First-principles data

(11-20) ordered CdS₀.₄Se₀.₆ surface in R3m, no. 160, 4.2 Å thick film | HSE06 | surface energy 0.27 J/m2
(1 0 0) Zr₂Ag₃ surface in P4/nmm, no. 129, 7.0 Å thick film | PET-OMat-S (machine-learned potential) | surface energy 1.51 J/m2
CsAuZnTe₂ in C2/m, no. 12 | r2SCAN | lattice constant a 6.705 Å | lattice constant b 14.57 Å | lattice constant c 7.192 Å
Zr₃In₄ in P4/mbm, no. 127 | r2SCAN | density of states within about 0.4 eV of the Fermi level 0.650 states/eV per atom
(1 0 0) SrTcO₃ surface in C2/m, no. 12, 6.1 Å thick film | HSE06 | electron affinity 1.99 eV
KTaO₃ in Pm-3m, no. 221, substitutional Ge impurity at the Ta site, 1-in-7 replacement | HSE06 | computed widest gap near the Fermi level 3.911 eV | computed gap between filled and empty levels 0.000 eV; vs experimental value: undoped KTaO3 (Pm-3m): band gap 3.6 eV (powder, diffuse reflectance absorption spectroscopy)
(11-20) K₂MgCoH₆ surface in P-3m1, no. 164, 5.7 Å thick film | SG4 | density of states within about 0.2 eV of the Fermi level 0.451 states/eV per atom
SiSe₂ in P2₁/c, no. 14, substitutional S impurity at the Se site (site 3 of 4), 1-in-32 replacement | r2SCAN+D3(BJ) | lattice constant a 6.306 Å | lattice constant b 16.98 Å | lattice constant c 6.147 Å | mean distance from the doped site to its 2 nearest neighbours 2.147 Å | change in volume per atom -0.472 %
Ni2TeSe3, sheet | PBEsol | work function 4.71 eV
ordered Ge₂.₅Si₁.₅C₃ in Cm, no. 8, substitutional Bi impurity at the Ge site (site 4 of 5), 1-in-15 replacement | PBEsol | density of states within about 0.4 eV of the Fermi level 0.152 states/eV per atom
ordered Ga₀.₂Al₀.₈N in Imm2, no. 44 | PET-MAD-S 1.6 (machine-learned potential) | volume 10.6 Å³/atom
Ta3VFe4P4 in Pm | MS1 | density of states within about 0.4 eV of the Fermi level 0.418 states/eV per atom
RuRh₂Co in P4/mmm, no. 123, neutral vacancy on the Rh sublattice, 32-atom host supercell | r2SCAN | density of states within about 0.4 eV of the Fermi level 1.046 states/eV per atom | spin polarisation near the Fermi level -22.41 % | net spin moment of the cell 20.6 μB | largest spin moment on one atom 2.216 μB
(0 0 1) ScHf₄N₄ surface in I4/m, no. 87, 4.5 Å thick film | BLYP | density of states within about 0.2 eV of the Fermi level 0.385 states/eV per atom
TaAuAg, (110)-oriented film, roughly 8 Å in thickness, outermost Ag sites occupied by Cu | HSE06 | work function 4.22 eV
InTaO₄ in Cmmm, no. 65 | HISS | computed band gap 5.03 eV
half-Heusler ZrPdGe in F-43m, (110) surface, 10.8 Å film | PBEsol | surface energy 2.08 J/m2
YPtSi in Pnma, Zr substituting for Y, 1 in 8 | optB88-vdW (remark: doubtful: it includes the strain energy of another functional's geometry) | substitution energy 0.57 eV
(1 1 0) Ir₄Zn₅ surface in I4/mmm, no. 139, 5.6 Å thick film | PBEsol | work function 5.33 eV
BaRhIn₂, (001)-oriented film, roughly 8 Å in thickness, outermost In sites occupied by Mg | SCAN+rVV10 | computed band gap 0.00 eV
(0 1 0) Ti₂AgAl₃ surface in Cmmm, no. 65, 12.4 Å thick film | v2-sregTM | work function 4.21 eV
Ti4CuBi2 in I4/mcm, (100) surface, 10.5 Å film | HISS (remark: doubtful: it includes the strain energy of another functional's geometry) | surface energy 1.31 J/m2
K₂IrBr₆ in C2/m, no. 12 | r2SCAN | density of states within about 0.2 eV of the Fermi level 0.554 states/eV per atom | spin polarisation near the Fermi level -87.18 % | largest spin moment on one atom 0.560 μB
Na2NiFeF7 in Imma | r2SCAN+rVV10 (remark: not the ground state) | largest spin moment on one atom 4.173 μB; vs experimental value: ordered moment 5 μB (weberite, for Fe)
ordered ZnS₀.₂Se₀.₄Te₀.₄ in Cm, no. 8, neutral vacancy on the Zn sublattice (next to 1 S and 3 Se), 30-atom supercell, referenced to the pure elements | HSE06 (remark: doubtful: it includes the strain energy of another functional's geometry) | defect formation energy 3.92 eV
Na₃Mg₂BiO₆ in C2/m, no. 12, neutral Li interstitial, 36-atom supercell, referenced to the pure elements | MS-PBEl (remark: doubtful: it includes the strain energy of another functional's geometry) | defect formation energy 0.12 eV
(0 0 1) Sc₃Hf₄Zr₄ surface in Immm, no. 71, 17.4 Å thick film | r2SCAN+SOC | density of states within about 0.2 eV of the Fermi level 1.235 states/eV per atom
Nb₁₀Ga₃Sn₃ in P1, no. 1, neutral vacancy on the Ga sublattice (next to 2 Ga and 8 Nb), 32-atom host supercell | r2SCAN | mean outward shift of the defect site's first shell of neighbours -0.072 Å | largest shift of a host atom 0.118 Å
Ca2CuGa3Al4 in C222, Hg substituting for Ga (5-fold site), 1 in 9 | GAM | density of states within about 0.4 eV of the Fermi level 0.304 states/eV per atom
CaAu₂Si₂ in I4/mmm, no. 139, neutral vacancy on the Ca sublattice, 25-atom supercell, referenced to the pure elements | HSE06 (remark: doubtful: it includes the strain energy of another functional's geometry) | defect formation energy 3.68 eV
(1 1 0) ordered Cd₀.₅Zn₀.₅O surface in Cmc2₁, no. 36, 9.1 Å thick film | BEEF-vdW (remark: doubtful: it includes the strain energy of another functional's geometry) | surface energy 0.77 J/m2
Mg₂Sc₃Ag in P4/mmm, no. 123, neutral H interstitial, 24-atom host supercell | r2SCAN | largest shift of a host atom 0.125 Å